First-principles data

zinc-blende indium phosphide in F$\bar{4}$3m, uniaxially strained by -2.4% along [111] by PBEsol => cell volume per atom 25.1 Å3/atom; vs observed: unstrained InP (F-43m): volume = 25.03 Å³/atom (diffraction)
Au3Cu in Pm-3m by PET-OMat-S (machine-learned potential) => cell volume per atom 16.5 Å3/atom; vs observed: volume = 15.58 Å³/atom (diffraction)
Mo$_{2}$ZrTiN$_{4}$ in P4mm by PBEsol => cell volume per atom 10.2 Å3/atom
FeSi-type ruthenium monosilicide by PBE => cell volume per atom 13.3 Å3/atom